Computed values

Calculations on antiperovskite Mn$_{3}$GaC (spins ferromagnetic) with GGA-PBE yield an a-axis length of 3.809 Å, a density of 7.410 g/cm^3 and a mean distance to the closest neighbouring atom of 2.062 Å. In experiments on Mn3GaC (antiperovskite, Pm-3m), a = 3.895 Å.

With r²SCAN, we obtain for rhombohedral ordered Hf$_{0.25}$Ti$_{0.75}$N [#166] an a-axis length of 3.058 Å, a length of lattice vector c of 29.81 Å, a density of 7.803 g/cm^3, a mean distance to the closest neighbouring atom of 2.150 Å, a minimum first-shell distance around Ti of 2.134 Å and a distance from titanium to the furthest atom in its first coordination sphere of 2.160 Å.

With GGA-PBE, we obtain for GaAlN2 [I41/amd] (at 9 GPa) an a-axis length of 4.122 Å, a length of lattice vector c of 8.270 Å, a density of 5.896 g/cm^3, a mean distance to the closest neighbouring atom of 2.025 Å and a ⟨d⟩ from the Ga site to its 6 NNs of 2.082 Å.

Calculations on CuSbOSe [R3m] (at 4 GPa) with GGA-PBEsol yield an a-axis length of 3.901 Å, a length of lattice vector c of 15.69 Å, a density of 6.753 g/cm^3, a mean distance to the closest neighbouring atom of 2.232 Å, a minimum first-shell distance around Sb of 2.253 Å and a distance from antimony to the furthest atom in its first coordination sphere of 2.253 Å.

With GGA-PBEsol, we obtain for sylvanite AuAgTe$_{4}$ an a-axis length of 8.844 Å, a lattice parameter b of 4.356 Å, a length of lattice vector c of 10.09 Å, a density of 8.428 g/cm^3, a mean distance to the closest neighbouring atom of 2.702 Å and an angle β between the conventional lattice vectors a and c of 124.3 degrees. When it is measured, b = 4.478 Å (X-ray structure refinement, on the paper's own axes) and the density is 8.16 g/cm³ (sylvanite).

Calculations on tetragonal ordered Hf$_{0.5}$Zr$_{0.5}$O$_{2}$ [#88] (-0.8% uniaxial strain along [001]) with GGA-PBE yield an a-axis length of 5.112 Å, a length of lattice vector c of 10.44 Å, a density of 8.127 g/cm^3, a mean distance to the closest neighbouring atom of 2.077 Å, a minimum first-shell distance around O of 2.076 Å and a distance from oxygen to the furthest atom in its first coordination sphere of 2.082 Å.

Calculations on hexagonal WPF [#187] with rev-vdW-DF2 yield an a-axis length of 2.829 Å, a length of lattice vector c of 12.96 Å, a density of 8.643 g/cm^3 and a mean distance to the closest neighbouring atom of 2.417 Å.

With GGA-PBEsol, we obtain for tetragonal GaAl$_{6}$Sb$_{7}$ [#119] (+0.5% biaxial strain in the (001) plane) an a-axis length of 4.384 Å, a length of lattice vector c of 42.81 Å, a density of 4.375 g/cm^3, a mean distance to the closest neighbouring atom of 2.672 Å, a minimum first-shell distance around Sb of 2.662 Å and a distance from antimony to the furthest atom in its first coordination sphere of 2.675 Å.

With GGA-PBE, we obtain for cubic CuPdNiGa [#216] (at 5 GPa) an a-axis length of 5.883 Å, a density of 9.732 g/cm^3, a mean distance to the closest neighbouring atom of 2.548 Å, a minimum first-shell distance around Ga of 2.548 Å, a distance from gallium to the furthest atom in its first coordination sphere of 2.548 Å and a relative volume change of -2.873 %.

Calculations on monoclinic Hf$_{2}$SnPtS$_{8}$ [#10] with PBE+D3(BJ) yield an a-axis length of 6.233 Å, a lattice parameter b of 3.605 Å, a length of lattice vector c of 11.21 Å, a density of 6.114 g/cm^3, a mean distance to the closest neighbouring atom of 2.479 Å and an angle β between the conventional lattice vectors a and c of 90.15 degrees.

Calculations on hexagonal HfNbP$_{2}$ [#187] (+0.75% uniaxial strain along [1-100]) with GGA-PBEsol yield an a-axis length of 3.609 Å, a length of lattice vector c of 11.92 Å, a density of 8.274 g/cm^3, a mean distance to the closest neighbouring atom of 2.516 Å, a minimum first-shell distance around P of 2.461 Å and a distance from phosphorus to the furthest atom in its first coordination sphere of 2.658 Å.

With GGA-PBE, we obtain for hexagonal TaNbCN [#174] (-2% uniaxial strain along [0001]) an a-axis length of 5.304 Å, a length of lattice vector c of 5.807 Å, a density of 10.56 g/cm^3, a mean distance to the closest neighbouring atom of 2.108 Å, a minimum first-shell distance around C of 2.115 Å and a distance from carbon to the furthest atom in its first coordination sphere of 2.166 Å.

With GGA-PBE, we obtain for TiVCo2Si2 [P21/m] an a-axis length of 6.027 Å, a lattice parameter b of 3.640 Å, a length of lattice vector c of 6.851 Å, a density of 6.029 g/cm^3, a mean distance to the closest neighbouring atom of 2.362 Å and an angle β between the conventional lattice vectors a and c of 90.75 degrees.

With PBE+U, we obtain for monoclinic Sr$_{6}$Y$_{2}$V$_{4}$O$_{15}$ [#5] an a-axis length of 17.30 Å, a lattice parameter b of 5.780 Å, a length of lattice vector c of 8.230 Å and an angle β between the conventional lattice vectors a and c of 90.00 degrees.

With GGA-PBEsol, we obtain for Ge3Si3N8 [P-6] (+3% biaxial strain in the (0001) plane) an a-axis length of 8.068 Å, a length of lattice vector c of 2.961 Å, a density of 4.120 g/cm^3, a mean distance to the closest neighbouring atom of 1.792 Å, a minimum first-shell distance around Ge of 1.838 Å and a distance from germanium to the furthest atom in its first coordination sphere of 1.897 Å.

With GGA-PBE, we obtain for NaLiTaNbO6 [C2] (-1% biaxial strain in the (100) plane) an a-axis length of 5.203 Å, a lattice parameter b of 9.646 Å, a length of lattice vector c of 5.320 Å, a density of 5.042 g/cm^3, a mean distance to the closest neighbouring atom of 2.003 Å and a minimum first-shell distance around Na of 2.305 Å.

With GGA-PBE, we obtain for an atomically thin sheet of CdSiCl$_{6}$ an a-axis length of 6.399 Å, a mean distance to the closest neighbouring atom of 2.298 Å and a vertical distance between the top and bottom atoms of 2.658 Å.

With GGA-PBEsol, we obtain for orthorhombic LuGaPAs [#25] (+0.8% biaxial strain in the (010) plane) an a-axis length of 4.082 Å, a lattice parameter b of 4.098 Å, a length of lattice vector c of 6.150 Å, a density of 5.658 g/cm^3, a mean distance to the closest neighbouring atom of 2.493 Å and a minimum first-shell distance around Lu of 2.635 Å.

Calculations on monoclinic SnGe$_{5}$Se$_{2}$Te$_{4}$ [#8] (-2% uniaxial strain along [001]) with GGA-PBE yield an a-axis length of 14.17 Å, a lattice parameter b of 4.176 Å, a length of lattice vector c of 11.85 Å, a density of 5.928 g/cm^3, a mean distance to the closest neighbouring atom of 2.778 Å and a minimum first-shell distance around Sn of 2.831 Å.

With PBE+U, we obtain for tetragonal RbBa$_{2}$V$_{3}$O$_{10}$ [#123] an a-axis length of 3.787 Å and a length of lattice vector c of 15.84 Å.

With GGA-PBEsol, we obtain for orthorhombic Ti$_{2}$S$_{3}$O [#38] (-1.6% uniaxial strain along [010]) an a-axis length of 3.280 Å, a lattice parameter b of 8.114 Å, a length of lattice vector c of 7.215 Å, a density of 3.595 g/cm^3, a mean distance to the closest neighbouring atom of 2.164 Å and a minimum first-shell distance around O of 1.926 Å.

With GGA-PBE, we obtain for tetragonal PZT 50/50 [#123] (at 2.5 GPa) an a-axis length of 5.721 Å, a length of lattice vector c of 4.086 Å, a density of 8.063 g/cm^3, a mean distance to the closest neighbouring atom of 2.163 Å, a minimum first-shell distance around Ti of 1.957 Å and a distance from titanium to the furthest atom in its first coordination sphere of 2.043 Å.

With GGA-PBEsol, we obtain for tetragonal BaSnNb$_{2}$O$_{6}$ [#123] (-1% biaxial strain in the (001) plane) an a-axis length of 4.014 Å, a length of lattice vector c of 8.141 Å, a density of 6.809 g/cm^3, a mean distance to the closest neighbouring atom of 2.179 Å, a minimum first-shell distance around Sn of 2.838 Å and a distance from tin to the furthest atom in its first coordination sphere of 2.840 Å.

With GGA-PBEsol, we obtain for monoclinic SrTiGeO$_{5}$ [#14] (-2.4% biaxial strain in the (001) plane) an a-axis length of 6.626 Å, a lattice parameter b of 8.831 Å, a length of lattice vector c of 7.252 Å, a density of 4.857 g/cm^3, a mean distance to the closest neighbouring atom of 1.851 Å and a minimum first-shell distance around Sr of 2.407 Å. In the lab, SrTiGeO5 (P21/c) shows a = 6.785 Å (298 K, powder X-ray diffraction, on the paper's own axes).